{"compound": "CuNi2In2", "space_group": "P-3m1", "method": "r²SCAN", "formation energy [eV per atom]": -0.07}
{"compound": "Mo3Se4", "space_group": "R-3m", "method": "r2SCAN+rVV10", "remark": "not the ground state", "magnetic moment per atom [μ_B/atom]": 1.14}
{"compound": "ordered MgSe0.125Te0.875", "space_group": "Pmm2", "system": "+4.5% strain along the [010] axis, no transverse cell relaxation", "method": "r2SCAN0", "calculated direct band gap [eV]": 3.760}
{"compound": "C10F8", "space_group": "P21/c", "method": "rVV10", "atomic volume [Å³/atom]": 12.0, "experiment": "volume = 11.76 Å³/atom (100 K, diffraction)"}